{"compound": "tetragonal PbAu2F8", "space_group": "I-4", "method": "HSE06", "calculated minimum direct energy gap [eV]": 4.01}
{"compound": "Zn2TiO4", "space_group": "Imma", "method": "r2SCANh", "calculated minimum direct energy gap [eV]": 3.05, "mass per unit volume [g/cm3]": 5.37, "energy relative to competing phases [meV per atom]": 30, "experimental value": "Zn2TiO4 (cubic inverse spinel, Fd-3m): optical gap = 3.56 eV (direct Tauc plot, phase assigned within multiphase powder, diffuse reflectance Tauc plot); Zn2TiO4 (spinel, Fd-3m): density = 5.295 g/cm³ (X-ray density)"}
{"compound": "hexagonal indium monotelluride (InTe)", "space_group": "P6_3/mmc", "method": "HSE06", "calculated minimum direct energy gap [eV]": 1.08, "experimental value": "InTe (P63/mmc): band gap = 2.1 eV (film, 1 layer, scanning tunnelling spectroscopy)"}
{"compound": "Lu6In5SbO18", "space_group": "P1", "method": "r2SCANh", "calculated minimum direct energy gap [eV]": 2.11, "mass per unit volume [g/cm3]": 8.40}